Task: estimate the r²SCAN result for β-trisilicon tetranitride.
Answer: E_f -1.28 eV atom⁻¹
In experiments on Si3N4 (P63/m), the formation enthalpy is -828 kJ/mol (powder, 298.15 K, fluorine combustion calorimetry).

Task: estimate the r²SCAN result for a (20-1)-oriented monoclinic Ga4TiO8 surface in C2/m, No. 12.
Answer: electron affinity χ from a semilocal functional 5.98 eV and IE (semilocal DFT) 8.98 eV

Task: estimate the r²SCAN+rVV10 result for orthorhombic CaB2C6 in Cmmm, No. 65.
Answer: E_f -0.21 eV atom⁻¹

Q: What does a hybrid's calculation of manganese's light (HSE06 ΔSCF on r²SCAN+U's structure, scaled to measurement) give for trigonal MgGeTeO6 in P-31c, No. 163?
A: The Mn²⁺ emission energy is 2.073 eV.